{"formula": "CdHgC4N4S4", "sg": "P1, #1", "xc": "HSE", "theoretical widest band gap in the vicinity of the Fermi level [eV]": 3.603, "theoretical energy gap between occupied and unoccupied states [eV]": 3.603, "experiment": "CdHgC4N4S4 (I-4): band gap 3.27 eV"}
{"formula": "Cs2NbOCl5", "sg": "I4mm", "xc": "M05", "theoretical widest band gap in the vicinity of the Fermi level [eV]": 4.374, "theoretical energy gap between occupied and unoccupied states [eV]": 4.374}
{"formula": "α-trisilicon tetranitride", "sg": "P31c, #159", "xc": "HSE", "theoretical widest band gap in the vicinity of the Fermi level [eV]": 6.161, "theoretical energy gap between occupied and unoccupied states [eV]": 6.161, "experiment": "optical gap 5.6 eV (powder, diffuse reflectance edge)"}
{"formula": "Mg3CdS4", "sg": "P-43m, #215", "case": "Cl substituting for S, 1 out of 16", "xc": "r²SCAN", "theoretical widest band gap in the vicinity of the Fermi level [eV]": 3.054, "theoretical energy gap between occupied and unoccupied states [eV]": 0.000}
{"formula": "Cs2As3", "sg": "Fmmm", "case": "neutral As interstitial, 30-atom cell", "xc": "HSE", "remark": "doubtful: a hybrid seldom loses a moment, so this one has probably kept a false state from its start", "theoretical widest band gap in the vicinity of the Fermi level [eV]": 0.509, "theoretical energy gap between occupied and unoccupied states [eV]": 0.000, "net μ_spin per cell [μB]": 0.000, "largest single-site spin moment (m_max) [μB]": 0.000}
{"formula": "Cs2SbOF5", "sg": "I4mm", "xc": "HSE", "theoretical widest band gap in the vicinity of the Fermi level [eV]": 5.020, "theoretical energy gap between occupied and unoccupied states [eV]": 5.020}
{"formula": "Pb3Hf2TiO9", "sg": "P3m1, #156", "case": "neutral Ti antisite on the Hf site (site 1 of 2), calculated in a cell of 30 atoms", "xc": "HSE", "theoretical widest band gap in the vicinity of the Fermi level [eV]": 3.823, "theoretical energy gap between occupied and unoccupied states [eV]": 3.823}
{"formula": "Sr2ScNbO6", "sg": "C2/m, #12", "case": "neutral native O interstitial, calculated in a cell of 30 atoms", "xc": "DSH", "theoretical widest band gap in the vicinity of the Fermi level [eV]": 5.759, "theoretical energy gap between occupied and unoccupied states [eV]": 5.759}